First-principles data

At the PBE0 level, ZnGa2SSe3 (P1, no. 1) shows a calculated Eg^dir of 3.312 eV.
At the LAK level, Sr4SbAsBr2 (I-4m2, no. 119) shows a calculated Eg^dir of 1.561 eV.
According to hybrid DFT (HSE06), ScBiS3 (R3c) (-1% biaxial strain in the (0001) plane) has a calculated Eg^dir of 2.438 eV, a ΔE vs. the undeformed cell of 1.825 meV/atom and a mean in-plane stress (negative in compression) of -1.124 GPa.
At the HSE06+D3 level, C22H16N2 (P21/c, no. 14) (at 0.5 GPa) shows a calculated Eg^dir of 2.913 eV.
At the vdW-DF-cx level, SrAg2GeS2Se2 (P1, no. 1) (-1% (010) biaxial strain) shows a calculated Eg^dir of 0.279 eV.
According to hybrid DFT (HSE06), Ga3AlN3P (R3m, no. 160) has a calculated Eg^dir of 0.929 eV.
According to HSE06@PBE, MgZn3O4 (Pm, no. 6) (uniaxial [001] strain of -0.75%) has a calculated Eg^dir of 3.135 eV. Measurements on MgZn3O4 (alloy, P63mc) find a band gap of 3.83 eV (film, optical absorption).
At the HSE06+D3 level, C13H12Cl2N2OZn (P-1, no. 2) (at 2 GPa) shows a calculated Eg^dir of 3.023 eV.
At the TPSS level, InSbS2 (C2/m) shows a calculated Eg^dir of 0.755 eV.
At the DFT (PBEsol) level, Mg2PbZnTe4 (Pm, no. 6) (uniaxial [100] strain of +0.5%) shows a calculated Eg^dir of 1.359 eV.
At the HSE06+D3(BJ) level, C3Se8 (P-1, no. 2) (at 1.5 GPa) shows a calculated Eg^dir of 1.975 eV.
According to HSE06+D3, Lu2S3 (R-3m, no. 166) has a calculated Eg^dir of 3.585 eV and a hole effective mass mh* harmonically averaged over directions of 0.772 m0.
At the hybrid DFT (HSE06) level, GaAl4As5 (I-4m2) shows a calculated Eg^dir of 2.162 eV and a hole effective mass mh* harmonically averaged over directions of 0.234 m0.
According to DFT (PBEsol), Ga5AlAs2Sb4 (C2, no. 5) (cell parameters taken from Ga5AlP2Sb4) has a calculated Eg^dir of 0.479 eV.
At the DFT (PBEsol) level, Sr2SH2 (P-3m1, no. 164) (shear strain of +6.75% between the [1-100] and [0001] directions) shows a calculated Eg^dir of 2.765 eV.
According to r²SCAN0, BeAg2SnS4 (I-42m, no. 121) has a calculated Eg^dir of 2.530 eV.
According to hybrid DFT (HSE06), Pb2Zn2S3Te (Amm2) has a calculated Eg^dir of 1.870 eV and a hole effective mass mh* harmonically averaged over directions of 0.560 m0.
At the TASK level, C14H4Te12 (P-1, no. 2) shows a calculated Eg^dir of 1.059 eV.
According to HSE06+D3, AgTlBr2Cl2 (Cm) has a calculated Eg^dir of 2.075 eV.
According to N12, TiBr2Cl (Amm2, no. 38) has a calculated Eg^dir of 0.269 eV.
At the DSH level, tetragonal Lu2Ge2O7 shows a calculated Eg^dir of 7.346 eV.
At the GW (G₀W₀@r²SCAN) level, Sn4TeS7 (P3m1, no. 156) (+3% biaxial strain in (0001), no Poisson relaxation) shows a calculated Eg^dir of 1.838 eV.
At the DFT (r2SCAN) level, Sc3InAlN5 (R3m, no. 160) (-1.5% (10-10) biaxial strain) shows a calculated Eg^dir of 1.985 eV.
According to HSE06@PBE, a sheet of InSe has a calculated Eg^dir of 2.265 eV.
According to DFT (r2SCAN), ZnSiO3 (Ibam) (-1% uniaxial strain along [001]) has a calculated Eg^dir of 4.200 eV.
According to hybrid DFT (HSE06), CaIn2O4 (Fd-3m, no. 227) has a calculated Eg^dir of 3.577 eV, a GH of 43.78 GPa, a Hill-averaged Young's modulus of 118.9 GPa, an elastic tensor component C11 of 172.0 GPa, an elastic tensor component C12 of 122.5 GPa and an elastic tensor component C44 of 64.13 GPa. Experiment gives CaIn2O4 (Pnma) a band gap of 3.2 eV (powder, approximate, RuO2-loaded photocatalyst).
According to RS-DDH, C20H12F2N4O4 (C2/c, no. 15) has a calculated Eg^dir of 3.678 eV.
At the DFT (r2SCAN) level, Li3N (P6/mmm, no. 191) (+2% biaxial strain in (0001), no Poisson relaxation) shows a calculated Eg^dir of 1.644 eV.
At the hybrid DFT (HSE06) level, SrAg2Te2 (C2/c, no. 15) shows a calculated Eg^dir of 1.819 eV, a GH of 11.38 GPa, a Hill-averaged Young's modulus of 30.51 GPa, an energy relative to the P-3m1 phase of 75.87 meV/atom, a Hill-averaged Poisson ratio of 0.340 and a longitudinal wave speed cL in a polycrystal of 2.836 km/s.
At the mBJ level, Pb2ScBiO6 (R-3, no. 148) (uniaxial [0001] strain of -0.75%) shows a calculated Eg^dir of 2.175 eV.
At the HSEsol level, AuCuO (P21/m, no. 11) (+0.5% (100) biaxial strain) shows a calculated Eg^dir of 1.452 eV.
According to HSE12s, C10H8Br2Fe (P21, no. 4) has a calculated Eg^dir of 5.496 eV.